First-principles data

We ran LDA on Al2O2Se [I4/mmm, #139] and found that its volume is 12.0 Å³/atom.
We ran PET-OMAD-S+D3(BJ) (machine-learned potential) on B1 sodium bromide and found that its volume is 24.5 Å³/atom. As measured, it has a volume of 26.65 Å³/atom (305 K, diffraction).
We ran PET-OMAD-S+D3(BJ) (machine-learned potential) on AlGa3P3Sb [P3m1, #156] (under biaxial strain of -1.5% in the (10-10) plane) and found that its volume is 21.1 Å³/atom.
We ran PBE+D3(BJ) on AsB4Ga2N5 [P3m1, #156] and found that its volume is 10.8 Å³/atom.
When HfO6SrTi2 [R32, #155] (pressurized to 1.5 GPa) is calculated with SevenNet-0 (machine-learned potential), the volume is 11.6 Å³/atom.
When ClPZn2 [P3m1, #156] is calculated with PBE+D3(BJ), the volume is 22.2 Å³/atom.
When MoHfS4 [Cmmm] is calculated with PBEsol, the volume is 20.1 Å³/atom.
When WNb2ReS8 [Pmm2] is calculated with GFN1-xTB (tight binding) (remark: doubtful: it relaxed to a cell whose proportions differ from the given one's by over 8%), the volume is 16.1 Å³/atom.
When GdLiSe2 [R-3m, #166] is calculated with PBEsol, the volume is 22.7 Å³/atom.
When yttrium platinum bismuthide [F-43m, #216] (uniaxial strain ∥ [001]: -0.8%) is calculated with MACE-MPA-0+D3(BJ) (machine-learned potential), the volume is 24.5 Å³/atom.
When NaSn2 [Fd-3m] is calculated with PBE, the volume is 30.9 Å³/atom. In experiments on NaSn2 (C2/m), the volume is 28.91 Å³/atom (150 K, diffraction).
We ran PBE+D3(BJ) on Br2CdHgI2 [P-4m2, #115] (uniaxial strain ∥ [110]: +0.5%) and found that its volume is 36.7 Å³/atom.
When GaN7Sc6 [Immm, #71] (under biaxial strain of -1% in the (100) plane) is calculated with PBEsol, the volume is 10.8 Å³/atom.
When pentaniobium trisilicide [P63/mcm, #193] is calculated with r²SCAN, the volume is 16.2 Å³/atom. Experiment gives Nb5Si3 (I4/mcm) a volume of 16.03 Å³/atom (diffraction).
When zinc-blende cadmium sulphide (uniaxial strain ∥ [111]: -0.75%) is calculated with PBE, the volume is 25.8 Å³/atom. As measured, unstrained CdS (F-43m) has a volume of 24.81 Å³/atom (diffraction).
When B1-molybdenum mononitride [Fm-3m, #225] is calculated with PET-MAD-S 1.6 (machine-learned potential), the volume is 10.1 Å³/atom. As measured, MoN (P63mc) has a volume of 10.01 Å³/atom (diffraction).
When Ag2NbO6Ta [R3, #146] is calculated with MACE-MPA-0 (machine-learned potential), the volume is 12.7 Å³/atom.
When Sb4Sn3 [P63/m, #176] is calculated with LDA, the volume is 36.9 Å³/atom.
When C2SiTa2Ti [I4mm, #107] is calculated with PBEsol, the volume is 13.4 Å³/atom.
When Ni3Ru3ScZr [P-4m2, #115] (pressurized to 2.5 GPa) is calculated with LDA, the volume is 13.2 Å³/atom.
We ran vdW-DF-cx on Hf5N7Zr2 [C2/m, #12] (pressurized to 9 GPa) and found that its volume is 11.3 Å³/atom.
We ran SCAN on Ga2NP [P-4m2] (-1.2% uniaxial strain along [100]) and found that its volume is 15.4 Å³/atom.
We ran SevenNet-l3i5 (machine-learned potential) on HfO8TiZr2 [P-42m, #111] (uniaxial strain ∥ [001]: +1.5%) and found that its volume is 11.2 Å³/atom.
When NbO8TaY2 [C2, #5] (uniaxial strain ∥ [010]: -3%) is calculated with PW91, the volume is 12.3 Å³/atom.
We ran SevenNet-0 (machine-learned potential) on O2S2TaY [R-3m, #166] and found that its volume is 16.1 Å³/atom.
We ran WC on Cl6Cs5Rb [P2/m, #10] and found that its volume is 32.6 Å³/atom.
When hcp Cu [P63/mmc] (at 6 GPa) is calculated with PBEsol, the volume is 11.0 Å³/atom. As measured, Cu (Fm-3m) at ambient pressure has a volume of 11.58 Å³/atom (diffraction).
When CdHgSe2 [P3m1, #156] is calculated with PBE, the volume is 30.2 Å³/atom.
We ran PET-OMAD-S (machine-learned potential) on AlGaMgO4 [Imma, #74] (under biaxial strain of -2% in the (001) plane) and found that its volume is 9.8 Å³/atom.
We ran SevenNet-l3i5 (machine-learned potential) on AlIn4P5 [R3m, #160] and found that its volume is 25.3 Å³/atom.
When manganese phosphide [P63/mmc, #194] is calculated with MACE-MPA-0 (machine-learned potential) (remark: not the ground state; doubtful: it relaxed to a cell whose proportions differ from the given one's by over 8%), the volume is 11.3 Å³/atom. Measurements on MnP (Pnma) find a volume of 12.34 Å³/atom (diffraction).
We ran PBE on Nb2NiSe6 [P42/mnm, #136] and found that its volume is 22.3 Å³/atom.